Calculated properties

According to DFT (r2SCAN), Pt (platinum) (uniaxial strain ∥ [001]: -3.6%) has a V/N of 15.3 A^3/atom. Measurements on unstrained Pt (Fm-3m) find a volume of 15.09 Å³/atom (diffraction). At the DFT-PBEsol level, GdCdAsO in P4/nmm (ε<sub>biax</sub> = -2.4% in the (001) plane) shows an out-of-plane strain normal to (001) of 2.137 %. According to DFT-PBEsol, BaFeMnP<sub>2</sub> in I-4m2 has a formation energy from the elements of -0.87 eV/atom. At the DFT-PBEsol level, MoCu3S4 in P-43m shows a bulk modulus K of 39 GPa. According to DFT-PBEsol, RbMgBiCl6 in P312 has a refractive index n (λ = 193 nm) of 1.253, an Im(ñ) at 193 nm of 0.544, a long-wavelength refractive index n<sub>∞</sub> averaged over polarisation directions of 1.724 and a double refraction (n<sub>e</sub> − n<sub>o</sub>) of -0.155. At the DFT-PBEsol level, K2NiF4-type Ca2SiO4 in I4/mmm (at 4 GPa) shows a conduction-band effective mass of 0.60 m_0. At the hybrid DFT (HSE06) level, CaLaFe<sub>4</sub>Pb<sub>4</sub> in P4/mmm shows a near-Fermi-level density of states (DOS, window half-width ≈ 0.2 eV) of 0.355 states/eV per atom, a DOS spin polarization near E<sub>F</sub> of -34.52 % and a largest atomic spin magnetic moment of 3.424 μB. According to DFT (r2SCAN), Ca3Al3Ge2NbO14 in P321 has a Hill shear modulus of 45.87 GPa, an isotropic Young's modulus in the Voigt–Reuss–Hill (VRH) scheme of 120.9 GPa, an elastic tensor component C<sub>11</sub> of 151.9 GPa, an elastic tensor component C<sub>12</sub> of 78.83 GPa and an elastic tensor component C<sub>13</sub> of 79.04 GPa. According to optB88-vdW, MgCdTe<sub>2</sub> in Amm2 has a calculated bandgap energy of 1.28 eV. According to MS-B86bl, Hf<sub>6</sub>Bi<sub>2</sub>As in P-62m has a near-Fermi-level density of states (DOS, window half-width ≈ 0.2 eV) of 0.730 states/eV per atom. At the HLE17 level, CSe<sub>2</sub> (carbon diselenide) in P4<sub>2</sub>/mnm shows a calculated smallest valence-to-conduction band gap at the same k-point of 2.722 eV. At the MN15-L level, FePd<sub>2</sub>Ni in P2/m (pressurized to 8 GPa) shows a near-Fermi-level density of states (DOS, window half-width ≈ 0.2 eV) of 0.752 states/eV per atom, an average band velocity magnitude at E<sub>F</sub> of 3.785 10⁵ m/s, a DOS spin polarization near E<sub>F</sub> of -68.00 % and a largest atomic spin magnetic moment of 3.398 μB. According to PET-MAD-S 1.6 (machine-learned potential), Ca3Tl4Al2 in C2/m has a lowest ω<sub>opt</sub>(Γ) (< 0 if imaginary) of 32.97 1/cm. At the DFT-PBEsol level, Au<sub>3</sub>Ga in Immm shows a R(589 nm) of 70.54 %, a refractive index n (λ = 589 nm) of 2.162, an Im(ñ) at 589 nm of 4.400, a refractive index n (λ = 193 nm) of 1.306 and an Im(ñ) at 193 nm of 1.851. According to r²SCAN+D3(BJ), CaSn<sub>3</sub>Zn<sub>2</sub>O<sub>6</sub> in Cmm2 has an orientationally averaged effective hole mass (harmonic average) of 0.627 m_0. At the DD-r²SCANH level, C6H12Cl2HgN4Se3 in P-1 shows a calculated smallest valence-to-conduction band gap at the same k-point of 4.613 eV. According to PET-OMat-S+D3(BJ) (machine-learned potential), HgCoC<sub>4</sub>N<sub>4</sub>Se<sub>4</sub> in I-4 (ε<sub>biax</sub> = -0.8% in the (001) plane) (remark: doubtful: it relaxed to a cell whose proportions differ from the given one's by over 8%) has a V/N of 21.0 A^3/atom. In experiments on unstrained HgCoC4N4Se4 (I-4), the volume is 21.00 Å³/atom (213 K, diffraction). At the DFT (r2SCAN) level, SrBi<sub>2</sub>O<sub>4</sub> in C2/m (remark: doubtful: it includes the strain energy of another functional's geometry) shows a formation energy from the elements of -1.88 eV/atom. According to DFT-PBEsol, BaBi<sub>2</sub>HfO<sub>6</sub> in R3 has a lowest ω<sub>opt</sub>(Γ) (< 0 if imaginary) of 83.25 1/cm, an orientationally averaged electronic relative permittivity ε<sub>r</sub>,∞ of 5.866, a long-wavelength refractive index n<sub>∞</sub> averaged over polarisation directions of 2.422 and a double refraction (n<sub>e</sub> − n<sub>o</sub>) of -0.088. At the DFT (LDA) level, WMo<sub>2</sub>TaSe<sub>8</sub> in P3m1 shows a near-Fermi-level density of states (DOS, window half-width ≈ 0.4 eV) of 0.220 states/eV per atom. According to SevenNet-l3i5 (machine-learned potential), Cu<sub>3</sub>HgTe<sub>4</sub> in P-43m has a formation energy from the elements of 0.00 eV/atom. At the HISS level, Ti2W10Al3Cu in Fmm2 shows a calculated bandgap energy of 0.00 eV. According to PET-OMAD-S (machine-learned potential), Ta<sub>4</sub>VW in C2/m has a V/N of 16.6 A^3/atom. According to DFT-PBEsol, Sc<sub>4</sub>As<sub>2</sub>SbSe in P2/m (ε<sub>biax</sub> = +3.6% in the (001) plane) has a near-Fermi-level density of states (DOS, window half-width ≈ 0.2 eV) of 0.314 states/eV per atom, an E(ε) − E(0) of 23.10 meV atom⁻¹ and a direction-averaged in-plane stress σ<sub>ip</sub> (positive for tension) of 4.804 GPa.